Calculated properties

Calculations on CuPt-ordered Ga0.5Al0.5As with HSE06 yield a computed lowest direct bandgap of 1.69 eV, a density of 4.46 g cm⁻³ and an energy above the lowest-energy combination of other phases of 3 meV/atom.
Calculations on Ge16Hf15Nb (space group No. 8) with r2SCAN yield a density of 11.30 g cm⁻³, an energy above the lowest-energy combination of other phases of 30 meV/atom, an E_coh per atom of 5.79 eV atom⁻¹ and a DOS at the Fermi level of 0.26 per eV per atom.
Calculations on Cs8I6Pd (space group No. 139) with r2SCAN+rVV10 yield a bulk modulus of 12 GPa.
Calculations on NbNi2 (space group No. 71) with r2SCAN yield a volume of 12.8 Å³ per atom.
With r2SCAN, we obtain for AlCsCu5Ge2Ni (space group No. 156) a modulus of rigidity (G) of 23 GPa and a Young's modulus of elasticity of 61 GPa.
With r2SCAN, we obtain for Co25Fe2Mn11 (space group No. 2) an E_form of -0.09 eV atom⁻¹.
With r2SCAN+rVV10, we obtain for the (111) facet of In2RhSn (space group No. 136) a γ_surf of 0.71 J/m².
Calculations on CsBeAlTe3 (space group C2/c) with r2SCAN+rVV10 yield a computed energy gap of 2.43 eV.
Calculations on GaIr2Mg2Ni (space group No. 63) with r2SCAN yield a volume of 15.1 Å³ per atom.
With r2SCAN, we obtain for Hf3Te2O12 (space group Ia-3d) a bulk modulus of 168 GPa.
With HSE06, we obtain for Ag2CdS4Si (space group No. 82) a computed lowest direct bandgap of 2.68 eV and a bandgap calculated with spin–orbit coupling (SOC) of 2.36 eV. Measurements on Ag2CdS4Si (Pmn21) find a band gap of 2.56 eV (powder, diffuse reflectance).
With r2SCAN, we obtain for BrCu2HIrLa4Si3 (space group No. 160) a magnetization M of 0.03 μB per atom.
Calculations on the (10-10) facet of InNSc2 (space group No. 194) with PBEsol yield a γ_surf of 1.30 J/m².
With optB86b-vdW, we obtain for P2S6Zn2 (space group No. 148) an exfoliation energy (E_exf) of 21.2 meV Å⁻².
With r2SCAN+rVV10, we obtain for CaO6SbYZn (space group No. 7) a volume of 11.8 Å³ per atom.
Calculations on Na substituting for Sr in Al2P4Sr3 (space group No. 15) with r2SCAN, against HSE06's band edges yield a donor depth below Ec of 1.82 eV, a depth ΔE of the deepest defect level from the closer of Ec and Ev of 0.16 eV and an acceptor transition level relative to the valence band maximum of 0.16 eV.